First-principles data

Formula; Symmetry; Case; Theory; Remark; Result; lab value
orthorhombic Ti2TaWAl8; Imm2, #44; uniaxial strain ∥ [100]: +1.5%; DFT (PBEsol); -; "density of states within about 0.4 eV of the Fermi energy 0.508 states/eV per atom; strain-induced change in total energy 1.650 meV atom⁻¹; uniaxial stress σ (positive in tension) 2.207 GPa"; -
monoclinic In2GeSiO7; Cm, #8; -; SevenNet-l3i5 (machine-learned potential); without LO-TO splitting; top zone-centre optical mode 1031 1/cm; -
orthorhombic Li4MoRu3P4; Amm2, #38; -; MACE-MPA-0 (machine-learned potential); without LO-TO splitting; top zone-centre optical mode 425 1/cm; -
orthorhombic AsNbO4; Cmmm, #65; -; DFT (r2SCAN); -; volume 12.0 Å3/atom; -
hexagonal CdGa2SnO6; P-6m2, #187; -; WC; doubtful: it includes the strain energy of another functional's geometry; ΔE_f -1.25 eV per atom; -
trigonal Re2Se3Te; P3m1, #156; in the unit cell of W2Se3Te; DFT-LDA; -; net magnetic moment μ 0.00 Bohr magnetons per atom; -
rhombohedral Mg2TiSnO6; R3, #146; -; DFT (PBEsol); -; theoretical lowest direct bandgap 3.183 eV; -
wurtzite-stannite MgCu2SiSe4; -; -; DFT (PBEsol); -; theoretical lowest direct bandgap 0.873 eV; -
hexagonal NiCu; P-6m2, #187; -; MEAM (force field); -; volume 11.4 Å3/atom; -
rhombohedral MgGeSSe; R3m, #160; -; DFT (PBEsol); -; bulk elastic modulus 66 GPa; -
cubic Na2ReCl6; Fm-3m, #225; -; PET-OMat-S (machine-learned potential); without LO-TO splitting; top zone-centre optical mode 349 1/cm; -
monoclinic Ga3AlN4; Cm, #8; -; DFT-LDA; doubtful: it includes the strain energy of another functional's geometry; energy relative to the Pm ordering with 38% unlike pairs 0.710 meV atom⁻¹; -
trigonal AlBN2; P3m1, #156; ε_biax = -2% in the (0001) plane; HSE06@PBE; -; theoretical lowest direct bandgap 6.119 eV; -
trigonal MgSiN2; P3m1, #156; -; DFT (PBEsol); -; "ρ 3.071 g/cm3; average distance from each atom to its closest neighbor 1.785 Å; unit-cell parameter a 3.086 Å; unit-cell edge length c 5.272 Å; mean first-shell distance ⟨R⟩ for the Si site 1.641 Å"; MgSiN2 (Pna21): density 3.12 g/cm³ (X-ray density, X-ray powder diffraction)
L10 FePd; -; -; DFT (PBE); -; ΔE_f -0.05 eV per atom; -
Cr3PtN; Pm-3m; +1.2% biaxial strain in the (111) plane; DFT (PBE); -; "density of states within about 0.2 eV of the Fermi energy 1.315 states/eV per atom; spin polarization near the Fermi level 5.30 %; highest spin moment of any atom 0.494 μB; strain-induced change in total energy 4.398 meV atom⁻¹; direction-averaged in-plane stress σ_ip (positive for tension) 5.514 GPa"; -
Nb3W4; Cm; -; PET-OMat-S (machine-learned potential); -; bulk elastic modulus 238 GPa; -
Mg3Cd2O5; Immm; +2% biaxial strain in the (001) plane; DFT (PBE); -; theoretical E_g 1.41 eV; -
TaVC2; R-3m; -; optB88-vdW; -; "density of states within about 0.2 eV of the Fermi energy 0.432 states/eV per atom; mean Fermi speed 4.646 10⁵ m/s"; -
tetragonal VNbO4; P-4m2, #115; -; SCAN; -; highest spin moment of any atom 1.844 μB; -
monoclinic TaNb3P4; C2/m, #12; -; DFT (r2SCAN); -; "ρ 7.424 g/cm3; average distance from each atom to its closest neighbor 2.472 Å; unit-cell parameter a 11.86 Å; cell length b 3.559 Å; unit-cell edge length c 6.253 Å; conventional unit cell angle β 98.64 °"; -
trigonal Cr3TaCN3; P3m1, #156; uniaxial strain ∥ [0001]: -0.8%; DFT (PBEsol); without LO-TO splitting; top zone-centre optical mode 758 1/cm; -
monoclinic Pt3Zn3Sn2; Pm, #6; uniaxial strain ∥ [010]: -0.8%; DFT (PBE); -; "unit-cell parameter a 5.629 Å; cell length b 3.987 Å; unit-cell edge length c 7.176 Å; ρ 11.16 g/cm3; average distance from each atom to its closest neighbor 2.593 Å; shortest Sn nearest-neighbour distance 2.624 Å"; -
Ti4Se4TeS3; -; sheet; hybrid DFT (HSE06); doubtful; electron affinity (EA) 5.16 eV; -
hexagonal RbAu4In6; P-6m2, #187; -; DFT (PBEsol); -; volume 23.0 Å3/atom; volume 23.05 Å³/atom (293 K, diffraction)
rhombohedral Ga2TeSe; R3m, #160; -; PBE+D3(BJ); -; "ρ 5.316 g/cm3; average distance from each atom to its closest neighbor 2.513 Å; unit-cell parameter a 3.937 Å; unit-cell edge length c 24.15 Å; ⟨d_NN⟩ (Ga site, 4-fold coordination) 2.548 Å"; -
monoclinic SiGe5N8; Pm, #6; -; HSEsol; -; theoretical E_g 3.68 eV; -
AlTaO4; C2/m; -; WC; doubtful: it includes the strain energy of another functional's geometry; total-energy difference E − E_Pbcn 3.67 meV atom⁻¹; -
orthorhombic MoNbS4; Cmmm, #65; -; PET-OMAD-S (machine-learned potential); -; ΔE_f -0.77 eV per atom; -
tetragonal TaMoC2; P4/mmm, #123; uniaxial strain ∥ [110]: -2%; DFT (PBE); -; ⟨ε_⊥⟩ 0.368 %; -
corundum-type In2O3; -; -; PBEsol+D3; -; theoretical lowest direct bandgap 1.143 eV; In2O3 (Ia-3): band gap 2.6 eV
tetragonal In2GaPAs2; I-4m2, #119; -; DFT-LDA; -; theoretical E_g 0.00 eV; -